DFT results

When ordered In0.5Ga1.5O3 (Pc) is calculated with PBEsol, the theoretical electronic band gap is 1.8 eV. In experiments on In0.5Ga1.5O3 (alloy, monoclinic beta-Ga2O3 type (dominant), C2/m), the band gap is 4.55 eV (film).
When Th2Tl (I4/mcm) is calculated with r²SCAN, the density ρ is 11.85 g/cc, the average distance from each atom to its closest neighbor is 3.255 Å, the length of lattice vector a is 7.787 Å, the unit-cell edge length c is 6.182 Å and the average Tl-site bond length (10 nearest neighbors) is 3.289 Å.
When Fe2PtPd (I4/mmm) is calculated with PET-OMat-S (machine-learned potential), the volume is 14 Å3/atom.
We ran PBEsol on CrWSb2 (P-3m1) and found that its density of states at the Fermi level is 0.710 states/eV per atom, its mean magnitude of the group velocity on the Fermi surface is 2.594 10⁵ m/s, its spin polarisation near the Fermi level is 58.92 % and its maximum site-projected spin moment is 2.976 Bohr magnetons.
When ordered In0.5Ga0.5P (Cm) (uniaxial strain ∥ [100]: +1.5%) is calculated with r2SCAN+D4, the electron band mass is 0.10 mₑ. Experimentally, In0.5Ga0.5P (alloy, F-43m) has an electron mass of 0.092 m_e (film, optically detected cyclotron resonance).
We ran PBE on ordered Sn0.5Ge0.5O2 (P2_1/c) and found that its ΔH_f is -1.6 eV atom⁻¹.
We ran LAK on Sr2BiNbTe6 (P-3m1) (remark: doubtful: it includes the strain energy of another functional's geometry) and found that its ΔH_f is -0.5 eV atom⁻¹.
When ordered Mg0.5Zn0.5Se (R3m) (uniaxial strain ∥ [11-20]: +1%) is calculated with HSE06@PBE, the theoretical electronic band gap is 2.6 eV.
We ran PBE+D3 on 2H-aluminum phosphide (pressurized to 1 GPa) and found that its volume is 20 Å3/atom.
We ran r²SCAN on NbCrN (P4/nmm) and found that its D(E) averaged from about 0.2 eV below to about 0.2 eV above E_F is 0.360 states/eV per atom.
We ran PBE on WMo3Se2Te6 (Imm2) (+0.75% [001]/[100] shear strain) (remark: doubtful: the k-points may have missed a band edge, or a crossing of bands) and found that its theoretical electronic band gap is 0.7 eV.
When platinum disulfide (PtS2) (P-3m1) ((0001) in-plane biaxial strain of +1%) is calculated with PBE+D3(BJ), the lowest q = 0 optical phonon frequency ν_opt (minus sign if imaginary) is 284.8 1/cm.
When AlB2-type niobium diboride ((0001) in-plane biaxial strain of +2.4%) is calculated with r²SCAN, the D(E) averaged from about 0.2 eV below to about 0.2 eV above E_F is 0.305 states/eV per atom, the mean magnitude of the group velocity on the Fermi surface is 8.671 10⁵ m/s, the ΔE vs. the undeformed cell is 18.15 meV atom⁻¹ and the mean in-plane stress σ_∥ (positive = tensile) is 13.26 GPa.
When titanium orthosilicate (TiSiO4) (Cmmm) (+3% biaxial strain parallel to (001), zero out-of-plane strain) is calculated with rigid-ion Morse (force field) (remark: without LO-TO splitting), the top zone-centre optical mode is 886 1/cm.
We ran PBEsol+D3(BJ) on ZnIn2SiO6 (P-6m2) and found that its ΔH_f is -1.8 eV atom⁻¹.
When a two-dimensional structure of lead selenide (PbSe) (cell parameters taken from SnSe) is calculated with RPBE, the IP is 4.3 eV.
When Ba2SbVO6 (Fm-3m) is calculated with PET-OMat-S (machine-learned potential) (remark: without LO-TO splitting), the top zone-centre optical mode is 735 1/cm.
When ordered Ge0.25Si0.75 (P-6m2) ((11-20) in-plane biaxial strain of +0.75%) is calculated with Tersoff (force field) (remark: without LO-TO splitting), the top zone-centre optical mode is 517 1/cm. In experiments on Ge0.25Si0.75 (diamond-type random alloy, Fd-3m), the highest zone-centre phonon is 502 cm⁻¹ (film, 300 K, Raman scattering).
When a two-dimensional structure of ordered GaTe0.5Se0.5 (uniaxially strained by +4.5% along a shortest lattice vector) is calculated with PBE, the lowest q = 0 optical phonon frequency ν_opt (minus sign if imaginary) is 46.78 1/cm.
When TlGaTeSe (Amm2) is calculated with PBE (remark: doubtful: it includes the strain energy of another functional's geometry), the relative energy vs. Ima2 ordering is -2.434 meV atom⁻¹.
We ran PBE on NaLiGa2Se4 (C2221) (+1% uniaxial strain along [010]) and found that its directionally averaged hole effective mass (harmonic mean) is 1.126 mₑ.
When Tl2As2SnS6 (P-3) is calculated with PBE, the volume is 27 Å3/atom. Measurements on it find a volume of 25.17 Å³/atom (diffraction).
We ran PBE on CaNi2 (Fd-3m) (on the lattice of CaPd2) and found that its elastic stiffness coefficient c44 is 23.60 GPa, its maximum site-projected spin moment is 0.221 Bohr magnetons, its VRH Poisson's ratio is 0.205, its longitudinal sound speed in the polycrystalline material is 3.578 km/s, its transverse acoustic velocity v_T in polycrystalline form is 2.180 km/s and its θ_D^el is 267.1 K.
We ran HSEsol on Mg4WSiO8 (P3m1) (cell parameters taken from Mg4GeSiO8) and found that its theoretical electronic band gap is 0.0 eV.
We ran PET-OMat-S (machine-learned potential) on BiVS4 (P-6m2) (remark: doubtful: it includes the strain energy of another functional's geometry) and found that its ΔH_f is -0.2 eV atom⁻¹.
When GaSc3N4 (Pm) is calculated with PBEsol, the volume is 13 Å3/atom.
We ran rev-vdW-DF2 on Pb2Ge2SSe7 (Cm) (cell parameters taken from Sn2Ge2SSe7) and found that its D(E) averaged from about 0.4 eV below to about 0.4 eV above E_F is 0.470 states/eV per atom.
We ran EAM (force field) on CoNiCu (I4mm) ((100) in-plane biaxial strain of -2%) and found that its ΔE vs. the undeformed cell is 9.067 meV atom⁻¹ and its mean in-plane stress σ_∥ (positive = tensile) is -6.628 GPa.
When YRu3Si2 (P6/mmm) is calculated with PET-OMat-S (machine-learned potential), the ΔH_f is -0.6 eV atom⁻¹.
When Mo2S2SeTe (P3m1) (+0.5% biaxial strain in the (0001) plane) is calculated with rVV10, the volume is 21 Å3/atom.
When HfZr3O8 (P-4m2) (+1.8% shear strain between [110] and [001]) is calculated with HSE06@PBE, the theoretical electronic band gap is 6.2 eV.
When PbZn2SeTe2 (Cm) is calculated with r²SCAN, the average Zn-site bond length (4 nearest neighbors) is 2.627 Å.